We ran HSE06 on cubic monocalcium aluminate (CaAl₂O₄) [Fd3̄m, cubic] and found that its theoretical minimum direct energy gap is 6.29 eV.
When rock salt yttrium nitride [Fm3̄m, cubic] is calculated with r2SCAN, the volume is 15 Å³ per atom. Experimentally, it has a volume of 14.65 Å³/atom (diffraction).
We ran r2SCANh on monoclinic ordered Zr₀.₇₅Ti₀.₂₅SnO₃ [Pm, monoclinic] and found that its theoretical E_g is 3.3 eV.
When orthorhombic HgCd₂Se₂S [Cmc2₁, orthorhombic] is calculated with AMSET without the carriers' screening of phonons (r2SCAN's bands fitted to HSE06's, with spin-orbit coupling), the μ_e (AMSET, 600 K) is 159 cm2/V·s, the n-type PF_max at 600 K calculated with AMSET is 3.4 μW/(cm K²), the S (AMSET, n_e = 10¹⁹ cm⁻³, T = 600 K) is -130 uV/K, the peak dimensionless figure of merit for electron carriers at 600 K with an assumed phonon thermal conductivity κ_ph is 0.17, the AMSET electron mobility along the second-best axis at 600 K is 155 cm2/V·s and the polar optical phonon scattering rate of electrons in the pure crystal at 600 K is 90.0 per ps.
When triclinic bismuth triazide (Bi(N₃)₃) [P1̄, triclinic] is calculated with r2SCAN+rVV10, the net magnetization is 0.0 μB/atom.
When monoclinic Sr₂Bi₂O₂S₃ [C2/m, monoclinic] is calculated with HSE06, the theoretical minimum direct energy gap is 2.16 eV.
We ran r2SCAN+U on Au11V6O26 [P-1] and found that its volume is 15 Å³ per atom.
We ran r2SCAN+rVV10 on BaSb2O(BO3)2 [P63/m] and found that its volume is 14 Å³ per atom.
When monoclinic Bi₃Se₄Br [C2/m, monoclinic] is calculated with perturbation theory (r2SCAN), the ε_∞ (AMSET input) is 11.4.
When trigonal Ti₆ON (101̄0) [P3̄1c, trigonal] is calculated with r2SCAN, the WF is 3.2 eV.
We ran r2SCAN on LiMn2Al8 [P21/c] and found that its maximum magnetic moment on an individual atom is 2.75 Bohr magnetons, its spontaneous magnetization is 0.00 T, its absolute value of the spin polarization at E_F is 0.00 % and its energy advantage of parallel spin alignment over the best alternative arrangement is -13 meV per magnetic atom.
We ran HSE06 on rhombohedral CaHgO₂ [R3̄m, rhombohedral] and found that its theoretical minimum direct energy gap is 4.21 eV and its theoretical energy gap including spin-orbit interaction is 3.70 eV.
When NaCl-type zirconium monoarsenide is calculated with PBEsol, the logarithmic average phonon frequency ω_log is 13.2 meV, the London magnetic penetration depth of the defect-free crystal is 43 nm, the clean-limit coherence length is 110 nm, the relative spread of the superconducting gap Δ_k across the Fermi surface is 67 % and the electron–phonon coupling constant times mean square phonon energy is 188 meV².
When monoclinic Mo₁₃O₃₃ [C2, monoclinic] is calculated with HSE06, the volume is 13 Å³ per atom.
When xenotime-type lutetium phosphate is calculated with HSEsol, the E_f is -3.2 eV per atom. When LuPO4 (I41/amd) is measured, the formation enthalpy is -1956 kJ/mol, or -3.378 eV/atom (powder, 298.15 K, oxide-melt solution calorimetry).
When hexagonal CaPdPb [P6̄2m, hexagonal] is calculated with r2SCAN, the volume is 23 Å³ per atom. Experiment gives it a volume of 23.00 Å³/atom (diffraction).
When hexagonal vanadium ditelluride (VTe₂) [P6̄m2, hexagonal] is calculated with Meep, on r2SCAN+rVV10, the WGP extinction ratio at 365 nm is 37.4 dB and the wire-grid transmittance T at λ = 365 nm is 64 %.
We ran r2SCAN on orthorhombic Na₂SrCl₄ [Cmcm, orthorhombic] and found that its clamped-ion permittivity ε_∞ computed with the r2SCAN functional is 2.60.
When HgBeSe2 [I-42d] is calculated with TASK, the theoretical E_g is 1.9 eV.
We ran r2SCAN+D4 on GeAs4Se4 [P-3m1] and found that its net magnetization is 0.0 μB/atom.
When antiperovskite Ho₃InN is calculated with r2SCAN, the lowest principal plasma energy is 3.34 eV, the ω_p,mid/ω_p,max (principal values) is 1, the solar absorptivity of a planar surface is 52 %, the light transmittance τ_v of a layer of thickness 10 nm under daylight illumination is 19 %, the plasmonic quality factor −ε_1/ε_2 at 633 nm is 0.00 and the R(633 nm) is 57 %.
We ran r2SCAN+rVV10 on the (010) surface of MgBe2Te3 [Cmc21] and found that its surface energy σ is 0.5 J m⁻².
When tetragonal Cu₂BeSiTe₄ [I4̄2m, tetragonal] (temperature: 600, bands: hse06, doping: 19) is calculated with r2SCAN's bands fitted to HSE06's (with spin-orbit coupling), the signed HSE06+SOC energy gap of the underlying bands (negative = overlap) is 0.62 eV.
We ran Meep, on r2SCAN+rVV10 on InSnSb [P3m1] and found that its dense-line contrast of the mask is 93.0 % and its mask-induced best-focus difference between two pitches is 16.6 nm.